Calculated properties

1. LaNiAl (space group P6̄2m): vdW-DF2 formation enthalpy -0.6 eV per atom
2. AuS₂Cl (space group C222₁): LDA (remark: doubtful: it relaxed to a cell whose proportions differ from the given one's by over 8%; without LO-TO splitting) ω_max(Γ) 631 cm-1
3. Cs₃NaTe₄ (space group Immm): HSE06 a 5.868 Å, lattice parameter b 6.597 Å, c lattice constant 20.60 Å, crystallographic density D_x 3.883 g/cc, average nearest-neighbor distance 3.259 Å, shortest bond length from Cs to its first coordination sphere 3.894 Å
4. barium magnesium fluoride (BaMgF₄) (space group Cmcm): r²SCAN average volume per atom 14 Å³ per atom [lab value: BaMgF4 (Cmc21): volume 14.44 Å³/atom (100 K, diffraction)]
5. iron trihydride (FeH₃) (space group Pm3̄m): PBEsol average volume per atom 4 Å³ per atom
6. Cd₂Mg₄Se₃Te₃ (space group P3m1): r²SCAN C33 73.60 GPa, C44 12.89 GPa, ν_VRH 0.344, speed of sound (longitudinal, polycrystalline) 3.864 km s⁻¹, polycrystalline shear wave velocity 1.883 km s⁻¹, Debye temperature (elastic) 201.6 K
7. Mg2SeTe (space group Pmc21), Pm order with 67% unlike pairs: HSE06 average volume per atom 30 Å³ per atom
8. Ba4AsS3 (space group Pm-3m), +3.6% biaxial strain in the (111) plane, other dimensions held: PBEsol D(E) averaged from about 0.2 eV below to about 0.2 eV above E_F 0.559 states/eV per atom, strain-induced change in total energy 22.91 meV per atom, avg. in-plane stress (+ = tension) 2.961 GPa
9. KRbMnF₅ (space group Pmmm): CAM-B3LYP calculated E_gap 6.5 eV
10. NbCo₃NiAg (space group R3m), at 4 GPa: PBEsol+DMFT max. long-lived d moment (PM state) 0.505 Bohr magnetons, instantaneous d-shell moment (maximum over sites) 1.767 Bohr magnetons, ratio of the quasiparticle effective mass to the band mass 1.829
11. Ge₅SnSTeSe₄ (space group Cm): r²SCAN (remark: doubtful: the gap is so narrow that the bands may be crossed or inverted) calculated direct gap E_g,dir 0.152 eV
12. MnIrO₄ (space group P2₁): r²SCAN+D3(BJ) (remark: doubtful) calculated E_gap 0.0 eV
13. CsClF2 (space group P63/mmc): HSE06 crystallographic density D_x 2.779 g/cc, average nearest-neighbor distance 2.145 Å, a 4.934 Å, mean bond length between the Cl site and its 2 nearest neighbours 1.844 Å
14. Ti2ReIr2CoAl2 (space group P-4m2): AM05 magnetic moment 0.0 Bohr magnetons per atom
15. ZrNbCr₂Ge₂ (space group P4mm): LDA+SOC D(E) averaged from about 0.2 eV below to about 0.2 eV above E_F 1.250 states/eV per atom, largest on-site spin moment 0.259 Bohr magnetons, largest magnitude of the atomic orbital moment μ_L 0.002 Bohr magnetons
16. cesium hexachlorotantalate (CsTaCl₆) (space group F4̄3m): PET-OMat-S (machine-learned potential) K_0 4 GPa
17. Pb₄Bi₄Se₅Te₅ (space group Pm): GFN1-xTB (tight binding) K_0 56 GPa
18. Mo₃Se₅Te (space group Cm): rev-vdW-DF2 (remark: doubtful) electron band mass 0.59 mₑ
19. iron(III) sulfide (Fe₂S₃) (space group C2/m): PBEsol+DMFT calculated E_gap 0.0 eV
20. C₁₀H₆Tl₂F₄N₄ (space group C2/m): r²SCAN+D3(BJ) softest optical mode frequency at q = 0 (negative if unstable) 18.93 cm-1
21. CaB₂Se₄ (space group Cccm): r²SCAN (remark: doubtful) hole effective mass m_h* harmonically averaged over directions 0.532 mₑ
22. Ba4Mg4AsP3O2 (space group Amm2), -1.5% biaxial strain in the (010) plane: PBEsol strain-induced change in total energy 4.330 meV per atom, avg. in-plane stress (+ = tension) -2.061 GPa
23. Ba2CuOsO6 (space group I4/m), -4.5% biaxial strain in the (001) plane, other dimensions held: HSE06 (remark: doubtful: the run may have ended in a false, metastable or unconverged electronic or spin state) magnetic moment 0.3 Bohr magnetons per atom
24. BaSr₃SeTe₃ (space group Amm2), -1% biaxial strain in the (010) plane: mTASK calculated direct gap E_g,dir 3.412 eV